First-principles data

[LDA (VWN)] monoclinic Y₂GaAlN₄ (space group #12), with the lattice vectors of Y₂ScAlN₄: calculated band gap = 1.05 eV
[HSE06] cubic NaBaCoH₆ (space group #216), +1.12% shear deformation between [110] and [001]: calculated band gap = 4.41 eV
[HSE12s] MnIr3O8 (space group R-3m) (remark: doubtful): calculated band gap = 0.00 eV
[revTPSS] orthorhombic TiTaCu₅Pt (space group #25), biaxially strained by -3.6% in the (001) plane: calculated band gap = 0.00 eV
[r2SCAN] monoclinic BaZrGeO₅ (space group #15): calculated band gap = 4.16 eV
[GW (G₀W₀@r2SCAN)] NaLiTa2O6 (space group R3), R3 order with 23% unlike pairs: calculated band gap = 4.56 eV
[HSE06] monoclinic CoPd₃In₂ (space group #8), with the lattice vectors of CoCu₃In₂: calculated band gap = 0.00 eV
[HSE06] orthorhombic PtCo₅Al₆ (space group #65): calculated band gap = 0.00 eV
[MS-PBEl] VNbCN (space group C2/m): calculated band gap = 0.00 eV
[r2SCAN+SOC] cubic MgHf₃N (space group #221): calculated band gap = 0.00 eV
[PBEsol+DMFT] orthorhombic PdTa₂O₆ (space group #65): calculated band gap = 1.08 eV
[HSE06] rhombohedral Ba₃Y₄O₉ (space group #146), biaxially strained by -2.4% in the (0001) plane: calculated band gap = 5.02 eV; vs experiment: unstrained Ba3Y4O9 (R3): band gap 5.59 eV (powder, diffuse reflectance)